DFT results

compound  space group  system  theory  remark  result  experiment
MgSc3FeCo intermetallic  #139  -  PBEsol  -  shear modulus (Hill average) 43.09 GPa; Young's modulus (Hill average) 109.7 GPa; highest zone-centre vibration of the computed cell 311.9 cm⁻¹; energy of mixing from MgSc3Co2 and MgSc3Fe2 in the P4/mmm structure -12.70 meV/atom; Poisson's ratio (Hill average) 0.273; longitudinal speed of sound in a polycrystal 5.616 km/s  -
thortveitite-type Mg2P2O7  -  -  HSE06  without LO-TO splitting  highest zone-center phonon 1158 cm⁻¹  -
Pb5S3Se2  C2/m  -  PBEsol  doubtful  electron effective mass 0.13 electron masses  -
barium lead iodide (BaPbI)  #166  +3% strain along the [11-20] axis, no transverse cell relaxation  MACE-MPA-0+D3(BJ) (machine-learned potential)  without LO-TO splitting  highest zone-center phonon 110 cm⁻¹  -
CdGeAs2  #5  -  PET-MAD-S 1.6 (machine-learned potential)  -  highest zone-centre vibration of the computed cell 270.6 cm⁻¹  -
gallium tantalum oxide (GaTaO4)  #65  +1% strain applied along the [100] axis  LDA  -  calculated band gap 1.65 eV  unstrained GaTaO4 (P2/c): band gap = 4.61 eV (powder, diffuse reflectance)
KLaO2  P63/mmc  -  LDA  -  lowest optical phonon at the zone centre (negative if imaginary) 38.43 cm⁻¹; mean electronic relative permittivity 3.790; long-wavelength refractive index (mean over directions) 1.947; birefringence (extraordinary less ordinary index) -0.211  -
MgCdHgTe3  Cm  -  PBEsol+D3(BJ)  -  calculated band gap 0.59 eV  -
NiCu4 intermetallic  #87  -  MS-B86bl  -  calculated band gap 0.00 eV  Cu0.8Ni0.2 (alloy): band gap = 0 eV (metallic, no gap)
In2Al3As3Bi2  #160  at the lattice parameters of In2Al3As3Sb2  r²SCAN  -  mean distance to the nearest neighbour 2.565 Å; mean distance from the Bi site to its 4 nearest neighbours 2.750 Å  -
ZrWSe2Te2  P-6m2  -  HSE06  -  calculated band gap 0.00 eV  -
MgZn3S4  P-43m  -  PBEsol  without LO-TO splitting  highest zone-center phonon 364 cm⁻¹  -
yttrium scandium gallium nitride (YSc4GaN6)  #164  at the lattice parameters of YSc4InN6  r2SCAN0  -  calculated smallest direct gap 3.237 eV  -
zirconium nickel phosphide (ZrNiP)  #194  -  r²SCAN  -  phonon-limited resistivity at 300 K 32.1 μΩ cm  -
Fr2NaGaCl5F  #107  [110], [001] shear strain component = +3.6%  TASK  -  calculated smallest direct gap 4.924 eV  -
Ba2Ag2Al intermetallic  #71  -  PET-OMAD-S (machine-learned potential)  -  shear modulus (Hill average) 12.15 GPa; Young's modulus (Hill average) 31.75 GPa; Poisson's ratio (Hill average) 0.307; longitudinal speed of sound in a polycrystal 2.720 km/s; transverse speed of sound in a polycrystal 1.436 km/s; elastic Debye temperature 155.2 K  -
Sc4Mo2AsTe  #65  -  PET-OMat-S (machine-learned potential)  doubtful: it relaxed to a cell whose proportions differ from the given one's by over 8%  formation energy 0.13 eV per atom  -
magnesium cadmium zinc sulfide (Mg2CdZnS4)  #38  -  HSE06  -  formation energy -1.18 eV per atom  -
Mn2Co3Ga intermetallic  #65  -  r²SCAN  -  density of states within about 0.2 eV of the Fermi level 0.603 states/eV per atom; spin polarisation near the Fermi level 22.01 %; largest spin moment on one atom 3.093 μB  -
B7N4P3  #119  -  PBEsol  -  shear modulus (Hill average) 228.6 GPa; Young's modulus (Hill average) 528.0 GPa; elastic constant C11 565.4 GPa; elastic constant C12 57.99 GPa; elastic constant C13 133.4 GPa  -
Mg2CdZnSeS3  #8  -  vdW-DF-C09  -  volume 23.5 Å³ per atom  -
Ba2Ca6ZnAg3  I4mm  -  r2SCAN+SOC  doubtful: it includes the strain energy of another functional's geometry  energy of mixing from BaCa3Zn2 and BaCa3Ag2 in the P4mm structure 3.513 meV/atom  -
lutetium lead oxide (Lu2Pb2O7)  #227  -  PBEsol  without LO-TO splitting  highest zone-center phonon 638 cm⁻¹  -
SrAu2ZnSn intermetallic  #119  -  PBEsol  without LO-TO splitting  highest zone-center phonon 155 cm⁻¹  -
lanthanum yttrium silver telluride (LaYAg2Te4)  #4  -  r2SCAN+D3(BJ)  -  hole mass (harmonic mean over directions) 0.467 m_e  -
BaTiO3  R-3  -  r²SCAN  -  static dielectric constant 16.8  BaTiO3 (P4mm): static permittivity = 1700 (poled ceramic)
Sc2ZnGeO6  #146  [11-20], [1-100] shear strain component = +3.6%  r²SCAN  -  energy relative to the unstrained cell 3.359 meV/atom; shear stress 2.771 GPa  -
WIr2Ni  P4/mmm  -  HSE06  -  formation energy -0.11 eV per atom  -
MnRh2Al intermetallic  #225  -  r²SCAN  without LO-TO splitting  highest zone-center phonon 298 cm⁻¹  -
cesium iridium sulfide (CsIrS2)  #160  -  HSE06  -  calculated band gap 2.35 eV  -
K2MnCl4Br2  #139  biaxial ε_∥ = -1.2%, (001) plane  HSE06  without LO-TO splitting  highest zone-center phonon 361 cm⁻¹  -
manganese gallium oxide (MnGa2O4)  #82  -  PBEsol  -  elastic constant C44 45.52 GPa; highest zone-centre vibration of the computed cell 692.6 cm⁻¹; Poisson's ratio (Hill average) 0.360; longitudinal speed of sound in a polycrystal 5.255 km/s; transverse speed of sound in a polycrystal 2.457 km/s; elastic Debye temperature 346.9 K  -